DFT results

Ga2BiAs (R3m) by PBEsol → B_0 51 GPa
Zr₂Si₃ (Fdd2, no. 43) by rSCAN (remark: doubtful: it includes the strain energy of another functional's geometry) → formation energy -0.63 eV per atom
NaCdAs (F-43m) by rSCAN → mean atomic volume 23.4 Å³ per atom [measured: NaCdAs (Pnma): volume 22.71 Å³/atom (diffraction)]
Nb₅Zn (Cmmm, no. 65) by PBEsol → Debye characteristic temperature from elastic data 326.4 K
CuTe (R3m, no. 160) by PBEsol (remark: without LO-TO splitting) → maximum zone-center phonon frequency (no LO-TO splitting) 200 cm^-1
Cr₂Ru₃Ir₃ (Fmmm, no. 69) by r2SCAN (remark: doubtful) → theoretical density 14.95 g cm⁻³, mean nearest-neighbor separation 2.678 Å, lattice parameter a 7.563 Å, lattice constant b 7.586 Å, lattice parameter c 7.620 Å, Ir–neighbour distance averaged over the 12 closest atoms 2.683 Å
Lu₄Se₃S₃ (Pmc2₁, no. 26) by HSE06 → mean atomic volume 22.2 Å³ per atom
Ba₂PI (R3m, no. 160) by PET-OMAD-S (machine-learned potential) → mean atomic volume 39.0 Å³ per atom